DFT-PBEsol run on CsCaI3 (space group Cmcm), Te substituting for I (5-fold site), 1 in 18 finished: calculated maximum bandgap in the neighbourhood of the Fermi energy = 2.444 eV, calculated gap between the highest occupied and lowest unoccupied levels = 0.537 eV
DFT-HSE06 run on Ga₅AlN₄P₂ (space group P3, trigonal), neutral P vacancy defect (next to 1 Al and 3 Ga), 36-atom simulation cell finished: calculated maximum bandgap in the neighbourhood of the Fermi energy = 1.565 eV, calculated gap between the highest occupied and lowest unoccupied levels = 0.000 eV
DFT-HSE06 run on rock-salt CaO, Sc replacing Ca, x_Sc = 6.25% finished: calculated maximum bandgap in the neighbourhood of the Fermi energy = 5.061 eV, calculated gap between the highest occupied and lowest unoccupied levels = 0.000 eV [experimental value: undoped CaO (Fm-3m): band gap 7.0 eV]
HSE06+D3(BJ) run on PtPbBi₆I₁₂ (space group R-3, rhombohedral) finished: calculated maximum bandgap in the neighbourhood of the Fermi energy = 1.779 eV, calculated gap between the highest occupied and lowest unoccupied levels = 1.779 eV
DFT-HSE06 run on CsMgH3 (space group R-3m) finished: calculated maximum bandgap in the neighbourhood of the Fermi energy = 3.684 eV, calculated gap between the highest occupied and lowest unoccupied levels = 3.684 eV
DFT-HSE06 run on LiHFeAsO₅ (space group P-1, triclinic), Cd replacing Li, 1 of 4 replaced (remark: not the ground state) finished: calculated maximum bandgap in the neighbourhood of the Fermi energy = 2.323 eV, calculated gap between the highest occupied and lowest unoccupied levels = 0.304 eV, cell spin magnetic moment = 19 μ_B, maximum spin magnetic moment on a single atom = 4.213 μ_B
DD-r2SCANH run on Sc₃AlO₆ (space group R-3, rhombohedral), S replacing O (site 2 of 2), 1 of 24 replaced finished: calculated maximum bandgap in the neighbourhood of the Fermi energy = 6.212 eV, calculated gap between the highest occupied and lowest unoccupied levels = 6.212 eV
HSE03+SOC run on SnPt₃S₈, neutral Pt-on-S antisite defect (site 1 of 4) in a sheet, 36-atom simulation cell finished: calculated maximum bandgap in the neighbourhood of the Fermi energy = 2.048 eV, calculated gap between the highest occupied and lowest unoccupied levels = 2.048 eV
mBEEF run on Cd₈S₄SeTe₃ (space group P1, triclinic), neutral Cd vacancy defect (site 8 of 8), 32-atom simulation cell finished: calculated maximum bandgap in the neighbourhood of the Fermi energy = 1.267 eV, calculated gap between the highest occupied and lowest unoccupied levels = 0.000 eV
DD-r2SCANH run on In₃Se₂S (space group C2/m, monoclinic) finished: calculated maximum bandgap in the neighbourhood of the Fermi energy = 1.975 eV, calculated gap between the highest occupied and lowest unoccupied levels = 1.975 eV
rev-vdW-DF2 run on AgNCO (space group Cmcm, orthorhombic) finished: calculated maximum bandgap in the neighbourhood of the Fermi energy = 1.952 eV, calculated gap between the highest occupied and lowest unoccupied levels = 1.952 eV [experimental value: optical gap 4.0 eV (optical)]
DFT (LDA) run on powellite (CaMoO₄), Se replacing O, 1 of 16 replaced finished: calculated maximum bandgap in the neighbourhood of the Fermi energy = 2.082 eV, calculated gap between the highest occupied and lowest unoccupied levels = 2.082 eV [experimental value: undoped CaMoO4 (tetragonal scheelite, I41/a): band gap 3.79 eV (powder, UV-vis diffuse reflectance)]
DFT-HSE06 run on Ag₂WSe₄, Nb replacing W in a sheet, 1 of 4 replaced finished: calculated maximum bandgap in the neighbourhood of the Fermi energy = 1.438 eV, maximum spin magnetic moment on a single atom = 0.070 μ_B
DD-RSH-CAM run on MgAl2O4 spinel (space group Fd-3m), Pd substituting for Al, 1 in 16 finished: calculated maximum bandgap in the neighbourhood of the Fermi energy = 5.287 eV, calculated gap between the highest occupied and lowest unoccupied levels = 5.287 eV, cell spin magnetic moment = 1 μ_B, maximum spin magnetic moment on a single atom = 0.672 μ_B
DFT-HSE06 run on Mg2CdZn4O7 (space group R3m) finished: calculated maximum bandgap in the neighbourhood of the Fermi energy = 2.125 eV, calculated gap between the highest occupied and lowest unoccupied levels = 2.125 eV
DD-r2SCANH run on Sr2ScTaO6 (space group C2/m), Nb substituting for Ta, 1 in 4 finished: calculated maximum bandgap in the neighbourhood of the Fermi energy = 5.754 eV, calculated gap between the highest occupied and lowest unoccupied levels = 5.754 eV
DFT-PBEsol run on Ge₅Si₂ (space group Cm, monoclinic), B replacing Si (site 3 of 4), 1 of 12 replaced finished: calculated maximum bandgap in the neighbourhood of the Fermi energy = 0.269 eV, calculated gap between the highest occupied and lowest unoccupied levels = 0.000 eV
DFT-HSE06 run on H₂Cu₃O₂F₄ (space group P2₁/c, monoclinic), neutral O vacancy defect, 44-atom simulation cell (remark: not the ground state; doubtful) finished: calculated maximum bandgap in the neighbourhood of the Fermi energy = 0.681 eV
r2SCAN+rVV10 run on ilmenite ZnSnO₃, As replacing Zn, 1 of 8 replaced finished: calculated maximum bandgap in the neighbourhood of the Fermi energy = 1.672 eV, calculated gap between the highest occupied and lowest unoccupied levels = 0.000 eV [experimental value: undoped ZnSnO3 (R-3): optical gap 3.7 eV (at an unstated temperature, by optical absorption)]
DFT-HSE06 run on Al₄TiO₈ (space group C2/m, monoclinic), Zn replacing Al (4-fold site), 1 of 12 replaced finished: calculated maximum bandgap in the neighbourhood of the Fermi energy = 3.276 eV, calculated gap between the highest occupied and lowest unoccupied levels = 0.528 eV, cell spin magnetic moment = 1 μ_B, maximum spin magnetic moment on a single atom = 0.327 μ_B
DFT (LDA) run on Mg2BiPO6 (space group Cmcm), Si substituting for Bi, 1 in 4 (remark: doubtful) finished: calculated maximum bandgap in the neighbourhood of the Fermi energy = 2.335 eV
evGW0@r2SCAN run on LiNbO3-type ZnGeO3 (space group R3c), Re substituting for Ge, 1 in 8 (remark: doubtful) finished: calculated maximum bandgap in the neighbourhood of the Fermi energy = 2.074 eV
DFT-HSE06 run on InAl5AsSb5 (space group P3m1), Ge substituting for Al (site 1 of 5), 1 in 20 finished: calculated maximum bandgap in the neighbourhood of the Fermi energy = 0.354 eV, calculated gap between the highest occupied and lowest unoccupied levels = 0.000 eV
B1WC run on Zn₃Mo₂O₉ (space group P2₁/m, monoclinic), Cd replacing Zn (site 3 of 3), 1 of 6 replaced finished: calculated maximum bandgap in the neighbourhood of the Fermi energy = 4.358 eV, calculated gap between the highest occupied and lowest unoccupied levels = 4.358 eV